Simulation summary

1. 1T-HfSe2 in P-3m1, trigonal: HSE06 calculated electronic band gap 0.93 eV [lab value: band gap = 1.1 eV]
2. MgZnO2 in P3m1, trigonal, +3% biaxial strain in the (0001) plane: PBEsol E_strained − E_unstrained 11.20 meV per atom, average of the two in-plane principal stresses (tension taken as positive) 4.537 GPa
3. L21 Cu2CoSn: LDA (VWN) density of electronic states g(E) within roughly 0.2 eV on either side of the Fermi level 0.841 states/eV per atom, Fermi-surface average of vF 3.699 10⁵ m/s, spin polarisation of the electronic states near the Fermi level -41.66 %, maximum local spin moment 0.773 μB
4. SrMn2As2 in P-3m1, trigonal, -0.8% biaxial strain in the (0001) plane: BLYP magnetic moment 0.00 μB/atom
5. TiSi2C2Sn in P3m1, trigonal: PBE (remark: doubtful: it includes the strain energy of another functional's geometry) ΔEf 0.48 eV/atom
6. TlGeTe, atomically thin sheet: PET-OMat-S (machine-learned potential) average in-plane Young's modulus of the sheet 59.39 N/m
7. Ca6Ni2Sn7 in C2/m, monoclinic: PBE maximum local spin moment 0.000 μB
8. BiAl3O6 in R3: MACE-MPA-0 (machine-learned potential) ΔEf -2.59 eV/atom
9. CrTaO3F2 in Cmcm, orthorhombic: PBE+U ΔEf -3.00 eV/atom
10. eta-AuSn4 in Ccce, orthorhombic, +1.6% biaxial strain in the (010) plane: PBE largest Sn–ligand distance in the first coordination shell 3.099 Å, (010) out-of-plane strain -1.933 %
11. InCu2GaO4 in P-3m1, trigonal: PBEsol Voigt–Reuss–Hill shear modulus 43.65 GPa, VRH-averaged elastic modulus E 119.1 GPa, elastic modulus C11 188.5 GPa, elastic modulus C12 86.54 GPa, elastic modulus C13 111.2 GPa
12. Bi2TiAlO6 in R3: r2SCAN density ρ 8.265 g cm⁻³, mean nearest-neighbor separation 1.993 Å, a-axis lattice constant 5.547 Å, c 13.32 Å, ⟨dNN⟩ (Ti site, 6-fold coordination) 2.045 Å
13. SnSiO4 in Cmmm, orthorhombic: rev-vdW-DF2 frequency of the lowest Γ-point optical mode (negative values denote imaginary frequencies) 145.9 cm⁻¹
14. WMoO6, atomically thin sheet, +1.5% uniaxial strain along a shortest lattice vector, other dimensions held: rev-vdW-DF2 mh* (harmonic average over directions) 1.142 mₑ, E_strained − E_unstrained 2.283 meV per atom, in-plane uniaxial stress (+ tensile, − compressive) 2.706 N/m
15. Pt2Co2GeSi3 in Pm, monoclinic: MACE-MPA-0 (machine-learned potential) B0 184 GPa
16. KLaHfSnO6 in P4mm, +3.6% biaxial strain in the (001) plane: MACE-MPA-0 (machine-learned potential) cell volume per atom 14.6 Å³/atom